DFT results

Within PBE, Sn₃ZnO₄ (space group Pm3̄m) is found to have a mass density of 6.553 g/cm³, an avg. NN distance rNN of 2.487 Å, a cell parameter a of 4.974 Å and an average distance from the Sn site to its 6 nearest neighbors of 2.487 Å.

Sb7GaP4As4 (space group Pmm2) was studied in PBE, where its mass density equals 5.662 g/cm³, its avg. NN distance rNN equals 2.635 Å, its cell parameter a equals 7.932 Å, its cell length b equals 11.35 Å, its lattice constant c equals 4.385 Å and its average distance from the Sb site to its 4 nearest neighbors equals 2.788 Å.

Within PBE, Cu₂O (space group Pn3̄m) (+1.5% uniaxial strain along [001]) is found to have a mass density of 5.883 g/cm³, an avg. NN distance rNN of 1.872 Å, a min. O–1NN distance of 1.872 Å, a first-shell O bond distance (max.) of 1.872 Å and an avg. transverse strain εT of -0.694 %. As measured, unstrained Cu2O (Pn-3m) has a density of 6 g/cm³ (293 to 298 K).

TiRh (space group R3̄m) was studied in PBEsol, where its mass density equals 8.403 g/cm³, its avg. NN distance rNN equals 2.624 Å, its cell parameter a equals 2.927 Å, its lattice constant c equals 12.05 Å and its minimum distance from Rh to any other atom equals 2.624 Å. As measured, TiRh (phase not stated) has a density of 8.31 g/cm³.

Within PBEsol, NaCoO₂ (space group P3̄m1) is found to have a mass density of 5.007 g/cm³, an avg. NN distance rNN of 2.032 Å, a cell parameter a of 2.861 Å, a lattice constant c of 5.330 Å and a minimum distance from Co to any other atom of 1.924 Å.

InSb (space group P6̄m2) was studied in PBEsol, where its mass density equals 7.556 g/cm³, its avg. NN distance rNN equals 3.303 Å, its cell parameter a equals 3.303 Å, its lattice constant c equals 5.503 Å and its average distance from the In site to its 12 nearest neighbors equals 3.325 Å. Experiment gives InSb (zincblende, F-43m) a density of 5.7751 g/cm³ (300 K).

Within PBE, Cu3Au-type Nb₃Si is found to have a mass density of 7.581 g/cm³, an avg. NN distance rNN of 2.875 Å, a cell parameter a of 4.066 Å and an average distance from the Nb site to its 12 nearest neighbors of 2.875 Å. In experiments on it, a = 4.211 Å (cubic, Cu3Au type). In experiments on Nb3Si (Ni3P type), the density is 7.3 g/cm³.

Within PBE, TiV (space group Cmmm) is found to have a mass density of 5.410 g/cm³, an avg. NN distance rNN of 2.698 Å, a cell parameter a of 3.119 Å, a cell length b of 4.403 Å, a lattice constant c of 4.416 Å and a minimum distance from V to any other atom of 2.698 Å.

Within PBEsol, Mg₂ZrTiO₆ (space group P4/mmm) is found to have a mass density of 3.847 g/cm³, an avg. NN distance rNN of 2.101 Å, a cell parameter a of 5.555 Å, a lattice constant c of 3.968 Å and an average distance from the Mg site to its 12 nearest neighbors of 2.788 Å.

Within PBEsol, Ba₂PdH₆ (space group Cmce) is found to have a mass density of 5.166 g/cm³, an avg. NN distance rNN of 2.084 Å, a cell parameter a of 14.61 Å, a cell length b of 5.836 Å, a lattice constant c of 5.837 Å and an average distance from the Pd site to its 4 nearest neighbors of 1.676 Å.

Within PBEsol, Zn₂SeTe (space group Pmc2₁) (Pm order with 67% unlike pairs) is found to have a mass density of 5.588 g/cm³ and an avg. NN distance rNN of 2.491 Å.

Sn₃Ti₃P₈ (space group P6̄) (at 1 GPa) was studied in PBEsol, where its mass density equals 3.882 g/cm³, its avg. NN distance rNN equals 2.432 Å and its average distance from the Ti site to its 4 nearest neighbors equals 2.416 Å.

Within PBEsol, In₄Sb₃As (space group P3m1) is found to have a mass density of 5.658 g/cm³, an avg. NN distance rNN of 2.750 Å, a cell parameter a of 4.525 Å, a lattice constant c of 14.89 Å and an average distance from the Sb site to its 4 nearest neighbors of 2.804 Å.

GaIn₇N₈ (space group Pmm2) was studied in PBEsol, where its mass density equals 6.837 g/cm³, its avg. NN distance rNN equals 2.103 Å, its cell parameter a equals 3.479 Å, its cell length b equals 6.973 Å, its lattice constant c equals 9.866 Å and its average distance from the In site to its 4 nearest neighbors equals 2.155 Å.

Within PBE, Al₂PN (space group P4̄m2) is found to have a mass density of 2.729 g/cm³, an avg. NN distance rNN of 2.074 Å, a cell parameter a of 3.500 Å, a lattice constant c of 4.914 Å and an average distance from the Al site to its 4 nearest neighbors of 2.149 Å.

Ga2PAs (space group R3m) was studied in LDA, where its mass density equals 4.906 g/cm³, its avg. NN distance rNN equals 2.363 Å, its cell parameter a equals 3.888 Å, its lattice constant c equals 38.06 Å and its average distance from the Ga site to its 4 nearest neighbors equals 2.381 Å.

CuInSe₂ (space group I4₁/amd) was studied in r2SCAN, where its mass density equals 6.812 g/cm³, its avg. NN distance rNN equals 2.672 Å, its cell parameter a equals 5.484 Å, its lattice constant c equals 10.90 Å and its minimum distance from Cu to any other atom equals 2.649 Å. Experimentally, CuInSe2 (chalcopyrite, I-42d) has a density of 5.77 g/cm³.

CoFe (space group Imma) was studied in PBEsol, where its mass density equals 8.943 g/cm³, its avg. NN distance rNN equals 2.461 Å, its cell parameter a equals 4.922 Å, its cell length b equals 7.039 Å and its lattice constant c equals 4.921 Å. In the lab, CoFe (phase not stated) shows a density of 8031 kg/m³.

SbAlSe₂Te (space group R3m) was studied in PBE+D3(BJ), where its mass density equals 5.691 g/cm³, its avg. NN distance rNN equals 2.732 Å, its cell parameter a equals 3.948 Å, its lattice constant c equals 28.16 Å and its average distance from the Al site to its 6 nearest neighbors equals 2.718 Å.

Within PBE, IrNi3Si2 (space group P-3m1) is found to have a mass density of 10.06 g/cm³, an avg. NN distance rNN of 2.381 Å, a cell parameter a of 3.947 Å, a lattice constant c of 5.192 Å and an average distance from the Ir site to its 14 nearest neighbors of 2.648 Å.

Within PBEsol, IrPtNi₂Si₄ (space group Pm) is found to have a mass density of 9.645 g/cm³, an avg. NN distance rNN of 2.335 Å, a cell parameter a of 5.236 Å, a cell length b of 3.449 Å, a lattice constant c of 5.882 Å and an angle β between the conventional lattice vectors a and c of 90.18 degrees.

Within r2SCAN, TaWO₄ (space group Pmmm) is found to have a mass density of 10.37 g/cm³, an avg. NN distance rNN of 1.993 Å, a cell parameter a of 2.773 Å, a cell length b of 7.031 Å, a lattice constant c of 7.045 Å and an average distance from the W site to its 6 nearest neighbors of 2.039 Å.

Within r2SCAN, Mg₄SnSiO₈ (space group F4̄3m) is found to have a mass density of 4.262 g/cm³, an avg. NN distance rNN of 1.868 Å, a cell parameter a of 8.338 Å and an average distance from the Mg site to its 6 nearest neighbors of 2.081 Å.

Within PBEsol, B2 MnHg (remark: not the ground state) is found to have a mass density of 12.39 g/cm³, an avg. NN distance rNN of 2.812 Å, a cell parameter a of 3.247 Å and an average distance from the Hg site to its 8 nearest neighbors of 2.812 Å. In experiments on it, a = 3.314 Å (CsCl type, powder, 291 K, X-ray diffraction).

In₃Bi (space group Fm3̄m) was studied in r2SCAN, where its mass density equals 8.018 g/cm³, its avg. NN distance rNN equals 3.339 Å, its cell parameter a equals 7.711 Å and its average distance from the In site to its 8 nearest neighbors equals 3.339 Å.

Sr₂TiNbO₆ (space group P4/mmm) was studied in PBEsol, where its mass density equals 5.501 g/cm³, its avg. NN distance rNN equals 2.124 Å, its cell parameter a equals 3.963 Å, its lattice constant c equals 7.919 Å and its average distance from the Sr site to its 12 nearest neighbors equals 2.803 Å.

Within rev-vdW-DF2, ReSeTe (space group P-6m2) is found to have a mass density of 9.540 g/cm³, an avg. NN distance rNN of 2.621 Å, a cell parameter a of 3.464 Å, a lattice constant c of 13.15 Å and an average distance from the Re site to its 6 nearest neighbors of 2.621 Å.

Zn₃P₂ (space group Ia3̄) (+3% biaxial strain in the (001) plane) was studied in PBE, where its mass density equals 4.428 g/cm³, its avg. NN distance rNN equals 2.396 Å, its min. Zn–1NN distance equals 2.375 Å, its first-shell Zn bond distance (max.) equals 2.782 Å and its out-of-plane strain ε⊥ for the (001) orientation equals -3.036 %. In experiments on unstrained Zn3P2 (tetragonal, P42/nmc), the density is 4.54 g/cm³ (calculated from unit cell).

Within LDA, YLiS₂O₈ (space group Amm2) is found to have a mass density of 3.561 g/cm³, an avg. NN distance rNN of 1.590 Å, a cell parameter a of 6.554 Å, a cell length b of 6.709 Å, a lattice constant c of 6.107 Å and an average distance from the Li site to its 2 nearest neighbors of 2.195 Å.

marcasite-type RuP₂ was studied in PBEsol, where its mass density equals 6.318 g/cm³, its avg. NN distance rNN equals 2.270 Å, its cell parameter a equals 5.102 Å, its cell length b equals 5.869 Å, its lattice constant c equals 2.862 Å and its average distance from the P site to its 6 nearest neighbors equals 2.503 Å. Experimentally, it has a density of 6.261 g/cm³ (x-ray) and a = 5.117, b = 5.891, c = 2.871 Å (diffraction, on the paper's own axes).

Within PBEsol, Ni₄SiGe₃ (space group Cm) is found to have a mass density of 7.769 g/cm³, an avg. NN distance rNN of 2.374 Å, a cell parameter a of 11.56 Å, a cell length b of 3.717 Å, a lattice constant c of 4.872 Å and an angle β between the conventional lattice vectors a and c of 101.0 degrees.

La₂NiAlO₆ (space group P4/mmm) was studied in PBE, where its mass density equals 6.824 g/cm³, its avg. NN distance rNN equals 2.062 Å, its cell parameter a equals 3.836 Å, its lattice constant c equals 7.596 Å and its average distance from the Ni site to its 6 nearest neighbors equals 1.912 Å.